Formula; Space group; Case; Functional; Theoretical energy gap [eV]; experimental value
Sc2Nb2AlGa3Sb4; Cm; -; DFT-PBEsol; 0.00; -
rhombohedral MgCdTe2(11-20); #160; thickness t = 11.6 Å; r2SCAN+rVV10; 2.16; -
cubic BaSi2; -; -; DFT-PBE; 0.00; BaSi2 (Pnma): band gap = 1.3 eV
rhombohedral SrCaSTe(11-20); #160; thickness t = 11.0 Å; DFT-HSE06; 2.44; -
1T'-TaTe2(010); #12; thickness t = 7.2 Å; DFT-PBEsol; 0.00; bulk TaTe2 (C2/m): band gap = 0 eV (metallic, no gap)
orthorhombic SnS; #62; -; DFT (LDA); 0.77; band gap = 1.06 eV (single crystal, XPS and inverse photoemission)
trigonal Pb2SSe(11-20); #156; thickness t = 6.3 Å; optB88-vdW; 0.52; bulk PbS0.5Se0.5 (alloy, Fm-3m): band gap = 0.33 eV (300 K)
rhombohedral Pb4SnSe4Te(11-20); #160; thickness t = 8.7 Å; DFT-PBEsol; 0.76; bulk Pb4SnSe4Te (alloy, Fm-3m): band gap = 0.14 eV (300 K, handbook value)
orthorhombic W2S3Te; #31; free-standing 2D crystal, 2-layer-thick film; HSE06@PBE; 1.20; -
rhombohedral Sn2SeTe; #166; -; DFT-PBE; 0.00; -
ZnSiO3; C2/m; -; HSE06@PBE; 4.40; -
rock salt AgCl; -; -; PBE0@PBE; 3.11; band gap = 3.25 eV (indirect)
monoclinic SnSi2O6; #5; -; mBJ; 5.32; -
InGaS2; R3m; -; rev-vdW-DF2; 0.82; -
SnSb; -; slab cut parallel to the (100) plane, about 15 Å thick, with germanium in place of the outermost tin; DFT-PBEsol; 0.00; -
rhombohedral Al5As4Sb(11-20); #160; thickness t = 8.2 Å; DFT-PBEsol; 0.86; -